First-principles data

compound  symmetry  method  remark  result  expt.
Cs2LiEuBr6  Fm-3m  r²SCAN+rVV10  -  band centre from the valence band top (filled shells, Br 4p) -1.17 eV  -
Nd5Co2O12 (neodymium cobalt oxide)  P1  r²SCAN+U  4f levels left out  energy above hull 59 meV/atom; density 6.47 g/cm³; net moment without 4f moments 0.00 μB per formula unit  -
Cs3NiCl5 (cesium nickel chloride)  C2/m  r²SCAN+U+rVV10  -  density 3.55 g/cm³  -
La2ScZrPt2  Ibam  r²SCAN  -  states at the Fermi level 0.90 per eV per atom  -
Mo3B2 (molybdenum boride)  P4/mbm  r²SCAN  -  interband ε2 (0.5 eV) 120; interband ε2 (0.75 eV) 74; interband ε2 (1 eV) 45; interband ε2 (1.25 eV) 46; interband ε2 (1.5 eV) 42; interband ε2 (2 eV) 23  -
K3ThF7 (potassium thorium fluoride)  Cm  r²SCAN shifted to the HSE06 gap  -  onset of direct absorption at 1 per μm 8.49 eV; calculated onset above band gap 0.31 eV; onset of direct absorption at 10 per μm 9.44 eV; direct absorption at 589 nm 0.00 per μm; efficiency of an ideal solar cell 0.5 μm thick by direct absorption 0.0 %  -
LaRhPdAs2 (lanthanum rhodium palladium arsenide)  P4/nmm  r²SCAN  -  mean Bader charge (La) 1.63 e; mean Bader charge (Rh) -0.53 e; mean Bader charge (Pd) -0.36 e; mean Bader charge (As) -0.37 e  -
intermetallic IrAgZn2  P4/mmm  r²SCAN  -  resistivity times mean free path along worst axis 12.4 ×10⁻¹⁶ Ω m²  -
RbTlSbF5  Cmcm  r²SCAN  -  calculated least direct gap 4.64 eV; calculated band gap with spin-orbit coupling 4.43 eV  -
Y3Co3Zn  Cmcm  r²SCAN  -  energy of formation -0.2 eV/atom  -
intermetallic MgAg6Al6  P6/mmm  r²SCAN  -  field gradient Vzz (Mg) -0.08 ×10²¹ V/m²; field gradient's asymmetry (Mg) 0.00; quadrupole coupling size (Mg) 0.405 MHz; highest NQR line (Mg) 0.122 MHz; field gradient Vzz (Al) 0.45 ×10²¹ V/m²; field gradient's asymmetry (Al) 0.71  -
B2 TiRh  -  r²SCAN  -  colour CIELAB (L*) 70; colour CIELAB (a*) -2; colour CIELAB (b*) -5; colour CIELAB (C*) 5  -
Ca3LaRh8  R3m  r²SCAN  -  interband ε2 (0.5 eV) 54; interband ε2 (0.75 eV) 48; interband ε2 (1 eV) 53; interband ε2 (1.25 eV) 55; interband ε2 (1.5 eV) 45; interband ε2 (2 eV) 18  -
SrLaMnWO6  I-4  HSE  -  calculated least direct gap 1.40 eV  -
SrCaCuO2Cl2  I4mm  HSE  -  calculated band gap 2.9 eV  -
intermetallic CoPt5Cu4  P4/mmm  r²SCAN  -  log moment slope with log volume -0.18; hydrostatic bulk modulus 212 GPa  -
intermetallic Sc2TiRh3  P4/mmm  r²SCAN  -  nearest neighbours (Ti–Rh) 2.67 Å; nearest neighbours (Sc–Rh) 2.76 Å  -
V3Ir7  C2/m  r²SCAN  -  colour CIELAB (L*) 85; colour CIELAB (a*) 0.00; colour CIELAB (b*) -2; colour CIELAB (C*) 2  -
CrNbS4 (chromium niobium sulfide)  P2/m  r²SCAN+SOC  -  magnetic anisotropy constant 0.048 MJ/m³; magnetic anisotropy energy 0.036 meV per magnetic atom  -
SnGe3Cl8  P1  r²SCAN+rVV10  -  field gradient Vzz (Sn) -17.2 ×10²¹ V/m²; field gradient's asymmetry (Sn) 0.29  -
pyrite-type CuTe2  -  r²SCAN  metallic, and in good metals electrons carry most of the heat  electronic thermal conductivity by Wiedemann Franz at 300 K 10 W/(m K); bulk over shear modulus 2.45; longitudinal sound speed 3.42 km/s; transverse sound speed 1.76 km/s; mean sound speed 1.97 km/s; Debye temperature 202 K; minimum lattice thermal conductivity 0.46 W/(m K)  Debye temperature 210 K (calorimetric, low-temperature specific heat)
NaSr3NbO6  R-3c  r²SCAN  -  electron density of states mass 4.2 m_e; effective density of conduction states at 300 K 2.2e+20 per cm³; distance to the next conduction band 0.00 eV; hole mass 4.0 m_e; hole density of states mass 8.1 m_e; effective density of valence states at 300 K 5.8e+20 per cm³  -
intermetallic La2CuAg  Pmn2_1  r²SCAN  -  unscreened plasma energy of free electrons 2.43 eV; least unscreened plasma energy over polarisations 2.03 eV; lowest plasmon 10.98 eV; plasmonic quality −ε1/ε2 at 633 nm 0.64; sunlight absorbed by an opaque piece 38 %; daylight through a 10 nm film 35 %  -
intermetallic V5MoFe4  P4/mmm  r²SCAN  -  mean Bader charge (V) 0.76 e; mean Bader charge (Mo) -0.69 e; mean Bader charge (Fe) -0.78 e  -
CoAl2Si2  C2/m  r²SCAN  -  interband ε2 (3 eV) 21; interband ε2 (5 eV) 15  -
intermetallic TiPd6In  P4/mmm  r²SCAN  metallic, and in good metals electrons carry most of the heat  electronic thermal conductivity by Wiedemann Franz at 300 K 47 W/(m K); bulk over shear modulus 2.65; longitudinal sound speed 4.94 km/s; transverse sound speed 2.47 km/s; mean sound speed 2.77 km/s; Debye temperature 332 K; minimum lattice thermal conductivity 0.89 W/(m K)  -
Ni6OF11  Cm  r²SCAN+U shifted to the HSE06 gap  -  refractive index at 589 nm (along b) 1.57; refractive index at 589 nm (at 43° from a) 1.67; refractive index at 589 nm (at 22° from c) 1.69  -
C6H2N3O7Tl  P2_1/c  r²SCAN+rVV10  -  nearest neighbours (C–H) 1.08 Å; nearest neighbours (O–N) 1.23 Å; nearest neighbours (C–O) 1.24 Å; nearest neighbours (C–C) 1.37 Å; nearest neighbours (Tl–O) 2.62 Å  -
K2Cu2Br5  Ima2  r²SCAN+rVV10  -  net moment 0.1 μB/atom  -
C7H19Cl2CuN3  P-1  r²SCAN+rVV10  -  energy above hull 120 meV/atom; cohesive energy 4.01 eV/atom; density 1.70 g/cm³  -
Na3Ca2OsO6  C2/m  r²SCAN  -  elastic constant (C46) -6.7 GPa  -
Ta2CTeS  P3m1  r²SCAN+rVV10  -  absorption of a small sphere in water (400 to 700 nm) 14 μm²/μm³; absorption of a small sphere in water (700 to 1350 nm) 4.2 μm²/μm³  -